Simulation summary

Formula; Space group; System; Functional; Result; experimental value
rock salt TiN; -; -; DFT-PBEsol; "elastic stiffness c44 168.2 GPa; Hill-averaged Poisson ratio 0.232; isotropic aggregate V_P 10.17 km/s; transverse wave speed c_T in a polycrystalline solid 6.010 km/s; Debye temperature from elastic constants 941.6 K"; C44 = 163 GPa (cubic), Poisson's ratio = 0.22, longitudinal speed of sound = 9.4 km/s (Brillouin scattering), transverse speed of sound = 5.72 km/s (Brillouin scattering), Debye temperature = 636 K (B1, calorimetric, computed per mole of metal atoms, not per mole of all atoms, low-temperature specific heat)
wurtzite BP; P6_3mc; -; DFT-r2SCAN; CBM effective mass 0.34 m₀; BP (zincblende, F-43m): electron mass = 0.67 m_e (300 K)
FeSrO2; P4/mmm; (001) biaxial strain, ε_∥ = +2.4%, ε_⊥ = 0; DFT-PBEsol; theoretical bandgap 0.00 eV; -
Al6AsP2Sb3; Cm; under uniaxial strain of -0.8% in the [001] direction; DFT-PBE; "maximum distance from P to its first-shell neighbors 2.482 Å; average lateral strain 0.197 %"; -
ZrAl2PbO6; R32; -; DFT-PBE; formation energy from the elements -2.54 eV/atom; -
TaSbO5; I4mm; external pressure of 9 GPa; DFT-PBEsol; volume change -6.806 %; -
Co2SiO4; I-42m; -; DFT (LDA); formation energy from the elements -1.69 eV/atom; Co2SiO4 (Pnma): formation enthalpy = -353 kcal/mol, or -2.19 eV/atom (single crystal, 298 K)
ordered Cd0.5Zn0.5MnTe2; Cm; biaxially strained by +2% in the (001) plane; DFT-PBEsol; "maximum distance from Cd to its first-shell neighbors 2.829 Å; strain along the (001) plane normal -2.423 %"; -